Calculated properties

Calculations on an ultrathin sheet of ZrSe₂ with HSE06@PBE yield a calculated smallest direct gap of 2.185 eV. Calculations on a sheet of InGaSe2 (+1% biaxial strain in its plane) with BLYP yield a calculated smallest direct gap of 0.983 eV. Calculations on trigonal BPO₄ (space group #152) (at 15 GPa) with PBE0 yield a calculated smallest direct gap of 10.86 eV. Calculations on rhombohedral KLuS₂ (space group #166) (+3% biaxial strain in the (10-10) plane, other dimensions held) with DFT-PBEsol yield a calculated smallest direct gap of 3.046 eV. Calculations on ScGe2TaO6 (space group Fm-3m) with DFT-PBE yield a calculated smallest direct gap of 1.641 eV. With hybrid DFT (HSE06), we obtain for orthorhombic perovskite RbNbO₃ a calculated smallest direct gap of 4.348 eV. Calculations on Sr2InNbN4 (space group C2/m) with mBJ yield a calculated smallest direct gap of 1.478 eV. Calculations on monoclinic ordered H₂Mg₀.₅Zn₀.₅O₂ (space group #12) (+1.5% uniaxial strain along [010]) with PBEsol+D3(BJ) yield a calculated smallest direct gap of 3.237 eV. Calculations on orthorhombic InAlO₃ (space group #74) with PBE+D3(BJ) yield a calculated smallest direct gap of 1.775 eV. Calculations on hexagonal B₂NAs (space group #187) with r²SCAN+rVV10 yield a calculated smallest direct gap of 0.679 eV. Calculations on AgZn2GaS4 (space group Pmn21) with HSE06@PBE yield a calculated smallest direct gap of 2.824 eV. Calculations on tetragonal ordered CsSnCl₁.₅Br₁.₅ (space group #115) with LAK yield a calculated smallest direct gap of 1.206 eV. As measured, CsSnCl1.5Br1.5 (alloy, Pm-3m) has a band gap of 2.26 eV (diffuse reflectance). Calculations on PdPtTe4O10 (space group P-1) with HSE06@PBE yield a calculated smallest direct gap of 1.952 eV. Calculations on tetragonal Cs₂FCl (space group #127) (on the lattice of Cs2FBr) with rSCAN yield a calculated smallest direct gap of 4.973 eV. Calculations on orthorhombic ordered CsPbBr₁.₅I₁.₅ (space group #47) (at 1 GPa) with HSE06@PBE yield a calculated smallest direct gap of 1.424 eV. Experimentally, CsPbBr1.5I1.5 (alloy, Pnma) has a band gap of 2.17 eV (film, 295 K, optical absorption). Calculations on monoclinic SnGeSiO₆ (space group #3) with HSE06@PBE yield a calculated smallest direct gap of 4.811 eV. With DFT (LDA), we obtain for GdFeO3-type BaZrS₃ a calculated smallest direct gap of 0.929 eV. In experiments on it, the band gap is 1.88 eV (powder, diffuse reflectance). Calculations on tetragonal TaVO₅ (space group #107) with rSCAN yield a calculated smallest direct gap of 0.438 eV. With DFT-PBE, we obtain for zinc blende CdTe (space group #216) a calculated smallest direct gap of 0.564 eV. Experimentally, it has a band gap of 1.5 eV (zinc blende). Calculations on rhombohedral ordered PbZr₀.₅Ti₀.₅O₃ (space group #160) with DFT-PBEsol yield a calculated smallest direct gap of 2.708 eV. Calculations on NaLaTi2O6 (space group I-42m) with DFT-PBE yield a calculated smallest direct gap of 2.007 eV. With DFT-PBE, we obtain for rhombohedral Mg₃InGaO₆ (space group #160) (-4.5% uniaxial strain along [0001], other dimensions held) a calculated smallest direct gap of 2.294 eV. Calculations on monoclinic ordered Zn₃Mo₀.₅W₀.₅N₄ (space group #6) (+1.5% biaxial strain in the (010) plane, other dimensions held) with HSE06@PBE yield a calculated smallest direct gap of 3.922 eV. With HSE06@PBE, we obtain for tetragonal ordered Hf₀.₅Zr₀.₅GeO₄ (space group #82) a calculated smallest direct gap of 5.925 eV.